Simulation summary

At the HSE06@PBE level, rutile GeO2 in P42/mnm (+1% biaxial strain in the (001) plane) shows a calculated smallest valence-to-conduction band gap at the same k-point of 3.317 eV. As measured, unstrained GeO2 (rutile, P42/mnm) has a band gap of 4.68 eV (10 K, optical absorption). According to DFT (PBE), ordered Mg0.5Cd0.25Zn0.25O in P4/mmm (-1.5% biaxial strain in the (100) plane) (remark: doubtful: the gap is so narrow that the bands may be crossed or inverted) has a calculated smallest valence-to-conduction band gap at the same k-point of 2.087 eV. According to r2SCAN meta-GGA, BaSrTiSnO6 in F-43m has a calculated smallest valence-to-conduction band gap at the same k-point of 3.561 eV. At the HSE06 hybrid DFT level, O8 Si2 Sn1 Ti1 in I-4m2 shows a calculated smallest valence-to-conduction band gap at the same k-point of 4.749 eV. At the HSE06@PBE level, GaAl2P3 in Cmc21 (Cmc21 order with 44% unlike pairs) shows a calculated smallest valence-to-conduction band gap at the same k-point of 2.598 eV. According to HSE06@PBE, Ge1 N2 O1 Si1 in Cc (-2% uniaxial strain along [100]) has a calculated smallest valence-to-conduction band gap at the same k-point of 5.363 eV. According to HSE06 hybrid DFT, Br1 Cl2 Na3 in P-6m2 has a calculated smallest valence-to-conduction band gap at the same k-point of 5.013 eV. At the HSE06@PBE level, K6TaNbSe16 in C2 (-1% biaxial strain in the (001) plane) shows a calculated smallest valence-to-conduction band gap at the same k-point of 1.814 eV.